PBEsol run on TiTa2N3 (I4/mmm) finished: lattice parameter a = 3.064 Å, unit-cell parameter c = 12.97 Å
PBEsol run on PbCdSeTe (R3m), under +3% of biaxial strain in the (0001) plane (on the ordered crystal's own axes) finished: lattice parameter a = 4.401 Å, unit-cell parameter c = 20.20 Å
PBEsol run on CdZn3S2Te2 (Cmm2), Ga at the Zn position (GaZn) (site 2 of 2), 16.7% Ga doping, -2% biaxial strain in the (010) plane ({100} in the parent tetragonal cell) finished: lattice parameter a = 8.053 Å, b-axis length = 8.554 Å, unit-cell parameter c = 5.683 Å, avg. dopant–NN distance (4 neighbors) = 2.531 Å, ΔV/V (per-atom volumes) = 1.247 %
PBEsol run on Sn2GeSi (R3m) finished: lattice parameter a = 4.279 Å, unit-cell parameter c = 20.94 Å, ρ_calc = 5.072 g cm⁻³, average distance from each atom to its closest neighbor = 2.608 Å, shortest distance between non-H atoms = 2.597 Å
PBEsol run on TiWAl6 (P4/mmm) finished: lattice parameter a = 3.792 Å, unit-cell parameter c = 8.391 Å, ρ_calc = 5.417 g cm⁻³, average distance from each atom to its closest neighbor = 2.681 Å, mean interatomic distance between titanium and its 12 nearest neighbouring atoms = 2.775 Å
PBEsol run on HfSnZr2O6S2 (Fmm2) finished: lattice parameter a = 7.256 Å, b-axis length = 7.523 Å, unit-cell parameter c = 12.71 Å
LDA run on Rb3TaO8 (I-42m) finished: lattice parameter a = 6.938 Å, unit-cell parameter c = 7.661 Å; vs experiment: a = 7.063 Å (powder X-ray diffraction)
PBE run on thortveitite (Sc2Si2O7) finished: lattice parameter a = 6.551 Å, b-axis length = 8.575 Å, unit-cell parameter c = 4.733 Å; vs experiment: a = 6.503, b = 8.498, c = 4.682 Å (structure refinement, on the paper's own axes)
PBEsol run on NaLiTa2O6 (R3) finished: lattice parameter a = 5.345 Å, unit-cell parameter c = 13.74 Å, ρ_calc = 7.150 g cm⁻³, average distance from each atom to its closest neighbor = 1.992 Å, mean interatomic distance between tantalum and its 6 nearest neighbouring atoms = 1.988 Å
PBE run on ordered CdS0.75Te0.25 (Amm2), I at the S position (IS) (site 2 of 2), x_I = 8.33% finished: lattice parameter a = 4.375 Å, b-axis length = 8.713 Å, unit-cell parameter c = 12.37 Å, avg. dopant–NN distance (4 neighbors) = 3.070 Å, ΔV/V (per-atom volumes) = 3.594 %
r2SCAN run on AuZnGa (P31m), Cu at the Au position (CuAu) (next to 6 Ga and 3 Zn), on 1 of 9 sublattice sites finished: lattice parameter a = 7.221 Å, unit-cell parameter c = 3.254 Å, avg. dopant–NN distance (9 neighbors) = 2.581 Å, ΔV/V (per-atom volumes) = -2.055 %
PBE run on Na2CoRuO4 (C2/m) finished: lattice parameter a = 10.95 Å, b-axis length = 3.028 Å, unit-cell parameter c = 5.298 Å, ρ_calc = 5.173 g cm⁻³, average distance from each atom to its closest neighbor = 2.132 Å, lattice angle β of the conventional cell = 99.34 deg
PBEsol run on AgAlSeTe (I212121) finished: lattice parameter a = 6.042 Å, b-axis length = 6.182 Å, unit-cell parameter c = 11.53 Å
PBEsol run on Re2N (P63/mmc) finished: lattice parameter a = 2.832 Å, unit-cell parameter c = 9.793 Å; vs experiment: a = 2.844, c = 9.796 Å
PBEsol run on L12 ScIn3 (Pm-3m) finished: lattice parameter a = 4.439 Å, ρ_calc = 7.392 g cm⁻³, average distance from each atom to its closest neighbor = 3.139 Å, closest atom–atom distance = 3.139 Å; vs experiment: a = 4.477 Å (Cu3Au type)
PBEsol run on La2MnGa6, (111) film, ~10 Å thick, indexed on the ordered crystal's axes finished: lattice parameter a = 6.280 Å, average distance from each atom to its closest neighbor = 2.627 Å, thickness d from the bottommost to the topmost atom = 7.891 Å
LDA run on GaAl3As3Sb (Cm) finished: lattice parameter a = 13.49 Å, b-axis length = 4.071 Å, unit-cell parameter c = 7.046 Å, ρ_calc = 4.335 g cm⁻³, average distance from each atom to its closest neighbor = 2.458 Å, lattice angle β of the conventional cell = 100.1 deg
PBE run on hexagonal close-packed Ru finished: lattice parameter a = 2.722 Å, unit-cell parameter c = 4.289 Å, ρ_calc = 12.20 g cm⁻³, average distance from each atom to its closest neighbor = 2.659 Å, closest atom–atom distance = 2.659 Å; vs experiment: a = 2.71 Å (hcp), density = 12.45 g/cm³ (cph, 293 K)
PBEsol run on α-WO3 (P4/ncc) finished: lattice parameter a = 5.250 Å, unit-cell parameter c = 7.852 Å; vs experiment: a = 5.288, c = 7.863 Å (diffraction)
PBEsol run on ordered Hf0.4Ti0.6N (R-3m) finished: lattice parameter a = 3.075 Å, unit-cell parameter c = 37.23 Å
PBE run on wurtzite ZnS (P63mc), Fe at the Zn position (FeZn), x_Fe = 12.5% finished: lattice parameter a = 3.841 Å, unit-cell parameter c = 6.302 Å, avg. dopant–NN distance (4 neighbors) = 2.333 Å, ΔV/V (per-atom volumes) = -0.371 %
PBEsol run on anti-CdCl2-type Cs2O (R-3m), N substituting for O, 8.33% N finished: lattice parameter a = 4.143 Å, unit-cell parameter c = 20.85 Å, avg. dopant–NN distance (6 neighbors) = 2.914 Å, ΔV/V (per-atom volumes) = 1.951 %
PBE run on Al2O3 (R-3) finished: lattice parameter a = 4.850 Å, unit-cell parameter c = 13.56 Å, ρ_calc = 3.677 g cm⁻³, average distance from each atom to its closest neighbor = 1.865 Å, mean interatomic distance between aluminum and its 6 nearest neighbouring atoms = 1.936 Å; vs experiment: Al2O3 (corundum, R-3c): density = 3.9 g/cm³ (sapphire)
PBE run on alpha-PbO2-type GeO2 (Pbcn) finished: lattice parameter a = 4.375 Å, b-axis length = 5.410 Å, unit-cell parameter c = 4.840 Å, ρ_calc = 6.067 g cm⁻³, average distance from each atom to its closest neighbor = 1.897 Å, closest atom–atom distance = 1.897 Å; vs experiment: GeO2 (α, tetragonal, P42/mnm): density = 6.239 g/cm³ (293 K)